Volume: calculated and measured

L12 ThRh3
- calculated, HSE06: 16.97 Å³/atom
- calculated, revTPSS: 16.92 Å³/atom
- calculated, r2SCAN: 17.26 Å³/atom
- calculated, PBE: 17.57 Å³/atom
- calculated, BEEF-vdW: 17.91 Å³/atom
- measured: 17.73 Å³/atom (diffraction)
- measured: 18.17 Å³/atom (diffraction)
- measured: 17.82 Å³/atom (diffraction)

Na2BeB2O5 (C2/c)
- calculated, r2SCAN+rVV10: 10 Å³/atom
- calculated, r2SCAN: 10.27 Å³/atom
- calculated, the RPA on the volume (on PBEsol's orbitals): 10.34 Å³/atom
- calculated, PBE: 10.94 Å³/atom
- calculated, PBEsol: 10.44 Å³/atom
- measured: 10.51 Å³/atom (293 K, diffraction)

Ba3Al2(HPO3)6 (R-3)
- calculated, r2SCAN: 12.54 Å³/atom
- measured: 12.55 Å³/atom (293 K, diffraction)

NdAl2Ge2 (P-3m1)
- calculated, PBEsol: 21.25 Å³/atom
- calculated, SevenNet-l3i5 (machine-learned potential): 22.1 Å³/atom
- calculated, vdW-DF-cx: 21.43 Å³/atom
- calculated, r2SCAN: 21.74 Å³/atom
- measured: 21.57 Å³/atom (diffraction)

burnsite (KCu7CdO2(SeO3)2Cl9)
- calculated, r2SCAN+U: 18.64 Å³/atom
- measured: 18.51 Å³/atom (diffraction)

C18H21O6P (P1)
- calculated, r2SCAN+rVV10: 9.23 Å³/atom
- measured: 9.64 Å³/atom (100 K, diffraction)

cubic GeTe (Fm-3m)
- calculated, PBE: 27.18 Å³/atom
- calculated, PBE0: 26.44 Å³/atom
- calculated, LDA: 25.32 Å³/atom
- calculated, r2SCAN: 26.64 Å³/atom
- calculated, HSE06: 26.39 Å³/atom
- measured: 26.81 Å³/atom (diffraction)
- measured: 27.16 Å³/atom (diffraction)
- measured: 27.27 Å³/atom (diffraction)

chalcopyrite CuAlS2 (I-42d)
- calculated, PBE0: 18.64 Å³/atom
- calculated, PBE: 18.78 Å³/atom
- calculated, LDA: 17.6 Å³/atom
- calculated, PBEsol: 18.07 Å³/atom
- calculated, PET-OMat-S+D3(BJ) (machine-learned potential): 18.04 Å³/atom
- measured: 18.38 Å³/atom (diffraction)

Hg(CN)2 (I-42d)
- calculated, optPBE-vdW: 21.22 Å³/atom
- calculated, r2SCAN+D3(BJ): 19.87 Å³/atom
- calculated, r2SCAN+rVV10: 19.6 Å³/atom
- calculated, r2SCAN+D4: 20.2 Å³/atom
- calculated, HSE06+D3: 20.89 Å³/atom
- measured: 20.64 Å³/atom (diffraction)
- measured: 20.90 Å³/atom (diffraction)

CeNiSn (Pnma)
- calculated, MACE-MPA-0 (machine-learned potential): 21.42 Å³/atom
- calculated, PBEsol: 20.33 Å³/atom
- calculated, r2SCAN: 21.62 Å³/atom
- calculated, PBE: 21.5 Å³/atom
- measured: 21.77 Å³/atom (diffraction)

Te2SO7 (Pmn21)
- calculated, r2SCAN+rVV10: 14.24 Å³/atom
- calculated, r2SCAN: 14.8 Å³/atom
- calculated, r2SCAN+D4: 14.39 Å³/atom
- calculated, HSE06+D3: 14.14 Å³/atom
- calculated, PBE: 15.66 Å³/atom
- measured: 14.33 Å³/atom (diffraction)
- measured: 14.33 Å³/atom (diffraction)

t-CPPD (Ca2P2O7·2H2O)
- calculated, the RPA on the volume (on r2SCAN's orbitals): 11.11 Å³/atom
- calculated, r2SCAN+rVV10: 10.77 Å³/atom
- calculated, r2SCAN: 10.99 Å³/atom
- measured: 11.17 Å³/atom (diffraction)